Simulation summary

Q: What does r²SCAN+rVV10 give for BaCu$_2$Zn$_3$ (P6/mmm)?
A: The bulk modulus is 70 GPa.

Q: What does RPBE give for the CoNi$_3$Si$_8$(110) surface (Pm$\bar{3}$m) (without spin polarization)?
A: The surface energy is 1.16 J/m2.

Task: estimate the DFT-r2SCAN result for germanium (Ge) (Fm$\bar{3}$m) (without spin polarization).
Answer: theoretical band gap 0.00 eV

Q: What does the study of a defect (r²SCAN, against HSE06's band edges) give for the point defect Ru$_{Si}$ in moissanite-6H (silicon carbide)?
A: The defect's formation energy in mid-gap, under the growth that favours it is 4.20 eV and the defect's formation energy in mid-gap on its cheapest site, under the growth that favours it is 4.18 eV.

When PdTe (P63/mmc) is measured, the formation enthalpy is -37.7 kJ/mol (kotulskite, 298.15 K) and the cohesive energy is 626 kJ/mol (heats of formation).
Q: What does the RPA on formation and cohesion (on r²SCAN's orbitals) give for hexagonal palladium monotelluride?
A: The formation energy by the RPA is -0.34 eV per atom and the cohesive energy by the RPA is 3.24 eV per atom.

Q: What does DFT-r2SCAN give for the point defect N$_{i}$ in Nd$_3$Zn$_4$Si$_4$ (Immm) (remark: 4f moments left out)?
A: The binding energy of one added N atom is -0.05 eV, the volume that one added N atom takes up is 8.7 Å³ and the change of the cell's net moment with one N atom added is 0.00 μB.

Q: What does r²SCAN+rVV10 give for Cd4Te3S (P-4m2)?
A: The density is 5.62 g/cm³, the energy above competing phases is 24 meV/atom and the cohesive energy is 2.55 eV/atom.

Q: What does DFT-r2SCAN give for the ordered Hf$_{0.25}$Zr$_{0.75}$O$_2$(102) surface (I$\bar{4}$2m)?
A: The surface energy is 1.81 J/m2.

Task: estimate the a search for hops corrected in HSE06 (with a learned potential, which alone relaxed some or all structures) result for ilmenite-type ZnTiO3 (R-3).
Answer: migration barrier for interstitial H along the easiest path, by HSE06 0.693 eV

Task: estimate the DFT-r2SCAN result for AgZn$_3$InS$_5$ (C222$_1$).
Answer: energy of formation -0.80 eV/atom

Experimentally, TiSi2 (Fddd) has a volume of 14.14 Å³/atom (diffraction).
Task: estimate the DFT-r2SCAN result for C54 titanium disilicide.
Answer: volume 14.0 Å³/atom

Q: What does r²SCAN+rVV10 give for CaCrTeO6 (P-31c)?
A: The density is 4.71 g/cm³, the energy above competing phases is 17 meV/atom and the cohesive energy is 4.94 eV/atom.

Q: What does DFT-r2SCAN give for KBaAsO$_4$ (Pnma)?
A: The density is 4.43 g/cm³, the energy above competing phases is -21 meV/atom and the cohesive energy is 4.72 eV/atom.

Q: What does DFT-r2SCAN give for the (010) surface plane of lanthanum diphosphide (LaP$_2$) (Cc) (remark: on (010), next to La and P)?
A: The barrier to splitting adsorbed H2 in r2SCAN is 0.16 eV, the barrier to splitting gaseous H2 in r2SCAN is 0.02 eV, the energy of H2's fragments side by side in r2SCAN is -0.22 eV and the transition-state energy for splitting H2 in r2SCAN is 0.02 eV.

Q: What does r²SCAN+rVV10 give for the chalcopyrite lithium indium diselenide(110) surface (atoms: as cut)?
A: The semilocal ionisation energy is 5.57 eV and the semilocal electron affinity is 3.35 eV.

Q: What does DFT-r2SCAN give for the (10-10) surface of HoCo4Ni (P-6m2)?
A: The adsorption energy of F by r2SCAN is -2.804 eV.

Q: What does DFT-HSE06 give for In$_6$WO$_{12}$ (R$\bar{3}$)?
A: The electronic permittivity is 4.45, the lowest optical vibration at Γ is 87 cm⁻¹ and the highest vibration at Γ, with the longitudinal shift is 839 cm⁻¹.

Task: estimate the DFT-r2SCAN result for Sn6GeO8 (F-43m).
Answer: volume 19.4 Å³/atom

Q: What does HSEsol give for CaMg3Cd8Te12 (P1)?
A: The theoretical band gap with spin-orbit coupling is 1.79 eV, the density is 5.11 g/cm³ and the energy above competing phases is 37 meV/atom.

Q: What does DFT-r2SCAN give for Zr$_3$GaC (Cmcm)?
A: The density is 6.63 g/cm³, the energy above competing phases is -27 meV/atom, the cohesive energy is 6.29 eV/atom and the states at Fermi level is 0.63 per eV per atom.

Q: What does DFT-PBEsol give for IrB2 (Pmmn)?
A: The bulk modulus is 296 GPa.

Measurements on CuInSnS4 (I-4) find a band gap of 1.4 eV (nanostructure, UV-vis absorption). Measurements on CuInSnS4 (alloy, Fd-3m) find a band gap of 1.58 eV (80 K, photoluminescence).
Task: estimate the DFT-HSE06 result for CuInSnS$_4$ (Imma).
Answer: theoretical least direct gap 1.50 eV and theoretical band gap with spin-orbit coupling 1.31 eV

Q: What does HSEsol give for Sn11RuO24 (Pmmm)?
A: The density is 7.09 g/cm³ and the energy above competing phases is 8 meV/atom.

Task: estimate the r²SCAN, against HSE06's band edges result for the point defect Ca$_{i}$ in Sr$_5$Ga$_6$O$_{14}$ (P2$_1$/c).
Answer: defect's donor level, below the conduction-band bottom 0.63 eV and defect's deepest level, from the nearer band edge 0.63 eV

Q: What does DFT-r2SCAN give for the Sc$_3$SbTe$_2$(01$\bar{1}$2) surface (R$\bar{3}$m)?
A: The adsorption energy of whole H2 in r2SCAN is -0.22 eV.

Q: What does DFT-r2SCAN give for ZrRh$_3$Ge$_2$ (Pmc2$_1$)?
A: The shear modulus is 53 GPa and the Young's modulus is 146 GPa.

Task: estimate the DFT-r2SCAN result for CuCo2S4 (Fd-3m).
Answer: net moment 0.00 μB/atom

Q: What does DFT-r2SCAN give for the LiSr$_2$Ge$_2$(201) surface (P4/mbm) (remark: on (201), N next to Li and Sr, H to Ge and Sr)?
A: The barrier to splitting adsorbed NH3 in r2SCAN is 0.51 eV and the transition-state energy for splitting NH3 in r2SCAN is -0.197 eV.

Task: estimate the r²SCAN+D4 result for BiSbTe$_2$S (R3m).
Answer: shear modulus 18 GPa and Young's modulus 44 GPa

Q: What does DFT-r2SCAN give for thortveitite-type scandium pyrogermanate?
A: The shear modulus is 61 GPa and the Young's modulus is 161 GPa.

Task: estimate the DFT-r2SCAN result for Ba2Y2O5 (Ima2).
Answer: volume 18.6 Å³/atom

Task: estimate the r²SCAN+rVV10 result for SrMg$_2$In$_2$ (I4/mmm).
Answer: energy of formation -0.38 eV/atom